Computed values

When ZnSiP₂ (Pna2₁, no. 33) is calculated with r2SCANh, the calculated E_gap is 2.31 eV. In experiments on ZnSiP2 (I-42d), the band gap is 2.07 eV (experimental pseudodirect gap quoted from Landolt-Börnstein).
When antiperovskite SnBa₃O (-1.5% biaxial strain in the (001) plane) is calculated with PBEsol, the calculated E_gap is 0.00 eV.
When TiHf₃Se₅Te₃ (P3m1, no. 156) (+1.6% uniaxial strain along [1-100]) is calculated with TASK, the calculated E_gap is 0.00 eV.
We ran HSE06 on TaYN₂O (P4mm, no. 99) and found that its calculated E_gap is 2.40 eV. Experiment gives TaYN2O (alloy, Pnma) a band gap of 2.1 eV (diffuse reflectance).